At the LDA (VWN) level, CsTaO3 (Pm-3m) shows a theoretical direct band gap of 1.764 eV.
At the B1WC level, GaPO4 (I-4, tetragonal) shows a theoretical direct band gap of 6.935 eV. Experiment gives GaPO4 (P3121) a band gap of 7.1 eV.
At the r²SCAN level, PbNb2O6 (C2/m, monoclinic) (biaxially strained by +1.5% in the (001) plane) shows a theoretical direct band gap of 3.117 eV.
At the HSE06 level, monoclinic HfO2 shows a theoretical direct band gap of 5.773 eV. In the lab, HfO2 (P21/c) shows a smallest direct gap of 5.61 eV (monoclinic, powder, 300 K, diffuse reflectance).
According to r²SCAN+D3(BJ), H2InI5 (P1) has a theoretical direct band gap of 2.701 eV.
At the PBE0-1/3 level, LiTaSe2 (P-6m2, hexagonal) shows a theoretical direct band gap of 2.882 eV.
At the HSE06 level, InGa4P2As3 (R3m) (+2.4% biaxial strain in the (0001) plane) shows a theoretical direct band gap of 1.042 eV, an energy difference ΔE with respect to the unstrained lattice of 13.24 meV/atom and a direction-averaged in-plane stress σ_ip (positive for tension) of 3.695 GPa.
According to MS1, Ag8SF6 (R-3, rhombohedral) has a theoretical direct band gap of 0.394 eV.
At the GLLB-SC level, Cs4Na2Li2TeSe3 (Fmm2, orthorhombic) shows a theoretical direct band gap of 4.892 eV.
At the HSE06 level, CdHg2Zn2Se5 (I-4m2, tetragonal) (biaxially strained by +1% in the (001) plane) shows a theoretical direct band gap of 0.963 eV.
At the HSE06 level, RbHS (R3m, rhombohedral) (using the CsHS cell parameters) shows a theoretical direct band gap of 3.883 eV.
At the HSE06 level, MgCN2 (P63/mmc, hexagonal) (-3.6% strain along [1-100], no Poisson relaxation) shows a theoretical direct band gap of 5.289 eV, an energy difference ΔE with respect to the unstrained lattice of 7.644 meV/atom and a uniaxial stress (tension positive) of -6.088 GPa.
According to DD-PBE0, ThTlInF6 (P-6, hexagonal) (biaxially strained by +3% in the (0001) plane) has a theoretical direct band gap of 4.451 eV.
At the r²SCANh level, MgGa2PbN4 (I-42m, tetragonal) shows a theoretical direct band gap of 1.488 eV.
At the mBJ level, ordered Hg0.5Mg0.5Se (Pmc21, orthorhombic) shows a theoretical direct band gap of 1.696 eV.
At the r²SCAN level, Zn2PN3 (Cmc21) (+2% biaxial strain in the (010) plane) shows a theoretical direct band gap of 3.692 eV.
At the TASK level, Sr3Al2As4 (C2/c, monoclinic) shows a theoretical direct band gap of 2.257 eV.
At the r²SCAN level, BiSeO (I4/mmm) (-1% uniaxial strain along [001]) shows a theoretical direct band gap of 0.884 eV.
According to DD-RSH-CAM, Au2AsPO8 (C2, monoclinic) has a theoretical direct band gap of 5.408 eV.
At the HSE06 level, GaNbO4 (I-4, tetragonal) shows a theoretical direct band gap of 6.573 eV.
At the GGA-PBEsol level, HfPtO4 (I41md, tetragonal) (using the GePtO4 cell parameters) shows a theoretical direct band gap of 1.585 eV.
According to PBEsol+D3(BJ), GeSiC2 (P-6m2) (+1% uniaxial strain along [11-20]) has a theoretical direct band gap of 1.651 eV.
At the TASK level, Cs3PS4 (I-43m) shows a theoretical direct band gap of 4.183 eV.
According to r²SCAN+rVV10, MgGeO3 (C2/m, monoclinic) has a theoretical direct band gap of 3.562 eV. In the lab, MgGeO3 (Pbca) shows an optical gap of 5.68 eV (polycrystal, 295 K, diffuse reflectance).